r²SCAN run on NbVCSi (R3m) finished: average volume per atom = 12.9 Å³/atom
PET-OMat-S (machine-learned potential) run on Ti3Pt (Pm-3n) finished: average volume per atom = 16.0 Å³/atom [expt.: volume = 15.91 Å³/atom (diffraction)]
PET-OMAD-S (machine-learned potential) run on ordered Ga₀.₅Al₀.₅N (Cm, No. 8) finished: average volume per atom = 10.9 Å³/atom
rev-vdW-DF2 run on 2H-CrSe₂, (0001) biaxial strain, ε = -1% finished: average volume per atom = 18.5 Å³/atom
r²SCAN run on ordered Na₀.₅Li₀.₅ScHf₂O₆ (Pm, No. 6) finished: average volume per atom = 11.7 Å³/atom
PET-OMat-S (machine-learned potential) run on HfN₃Ta₂ (P-6m2, No. 187) finished: average volume per atom = 11.3 Å³/atom
SevenNet-0+D3(BJ) (machine-learned potential) run on wurtzite ZnSe (P63mc), started as wurtzite finished: average volume per atom = 22.8 Å³/atom [expt.: volume = 22.39 Å³/atom (diffraction)]
GGA-PBE run on O₆Pb₂SnZr (P4/mmm, No. 123), under 2.5 GPa finished: average volume per atom = 14.1 Å³/atom
EAM (force field) run on Al2Co (P-3m1) (remark: doubtful: it relaxed to a cell whose proportions differ from the given one's by over 8%) finished: average volume per atom = 13.8 Å³/atom
LDA run on ordered Ga₀.₅Al₀.₅Sb (P3m1, No. 156) finished: average volume per atom = 28.1 Å³/atom
PET-OMat-S (machine-learned potential) run on O₈SiTi₃ (C2/m, No. 12), (001) biaxial strain, ε = +1.6% finished: average volume per atom = 10.1 Å³/atom
AM05 run on MnO₄S (Cmcm, No. 63), ISPIN = 1 finished: average volume per atom = 9.6 Å³/atom [expt.: MnO4S (Cmcm): volume = 12.09 Å³/atom (diffraction)]
GGA-PBEsol run on ordered Sn₀.₂₅Si₀.₂₅Ge₀.₅ (P3m1, No. 156) finished: average volume per atom = 24.8 Å³/atom
MACE-MPA-0 (machine-learned potential) run on AgFe₆Ni (P-6m2, No. 187) finished: average volume per atom = 12.6 Å³/atom
PET-OMat-S (machine-learned potential) run on Au3CuNi2Sn2 (Amm2), -2.4% uniaxial strain along [100] finished: average volume per atom = 17.2 Å³/atom
PET-OMAD-S (machine-learned potential) run on PdCd3 (Pm-3m), -3% uniaxial strain along [001] finished: average volume per atom = 18.0 Å³/atom
PET-MAD-S 1.6 (machine-learned potential) run on AlAs₂In₂P (Imm2, No. 44) finished: average volume per atom = 25.6 Å³/atom
EAM (force field) run on Co₅Fe₂ (I4/mmm, No. 139), (001) biaxial strain, ε = -0.5% finished: average volume per atom = 11.3 Å³/atom
GGA-PBE run on Ni₃Si (Pm-3m, No. 221), (111) biaxial strain, ε = +1.2% finished: average volume per atom = 10.9 Å³/atom
PET-MAD-S 1.6+D3(BJ) (machine-learned potential) run on Cd₃STe₂ (Cm, No. 8), under 0.5 GPa finished: average volume per atom = 30.8 Å³/atom
MACE-MPA-0 (machine-learned potential) run on LuYNi2In (Amm2), +1% biaxial strain in the (100) plane finished: average volume per atom = 20.3 Å³/atom
LAK run on ordered In₀.₅Ga₀.₅N (P-4m2, No. 115) finished: average volume per atom = 13.9 Å³/atom
rSCAN run on CLi₄SrTe (R3m, No. 160), under 6 GPa finished: average volume per atom = 15.8 Å³/atom
r²SCAN run on FH₂Sc (P4/mmm, No. 123) finished: average volume per atom = 15.1 Å³/atom
MACE-MPA-0 (machine-learned potential) run on AlCu₂O₄Sc (P-6m2, No. 187), (11-20) biaxial strain, ε = +1.5% finished: average volume per atom = 11.9 Å³/atom
GGA-PBEsol run on CoTa2O6 (C2/m), -1.6% biaxial strain in the (001) plane finished: average volume per atom = 11.8 Å³/atom [expt.: unstrained CoTa2O6 (P42/mnm): volume = 11.43 Å³/atom (diffraction)]
PW91 run on AlNbO₄ (P2₁/c, No. 14), under 6 GPa finished: average volume per atom = 9.4 Å³/atom
PBE+D3(BJ) run on AlInO₃ (R-3c, No. 167) finished: average volume per atom = 10.1 Å³/atom
GGA-PBE run on ordered Hf₀.₂₅Zr₀.₂₅Ti₀.₅O₂ (P2, No. 3) finished: average volume per atom = 13.0 Å³/atom
GGA-PBEsol run on ordered CoGe₀.₅Si₀.₅ (P4/mmm, No. 123) finished: average volume per atom = 11.2 Å³/atom
PET-OMat-S (machine-learned potential) run on Bi₂Ni₃Sn₂ (C2/m, No. 12), (001) biaxial strain, ε = -0.75% finished: average volume per atom = 19.6 Å³/atom
GGA-PBEsol run on Hf₂O₈SnTi (I-42m, No. 121) finished: average volume per atom = 10.8 Å³/atom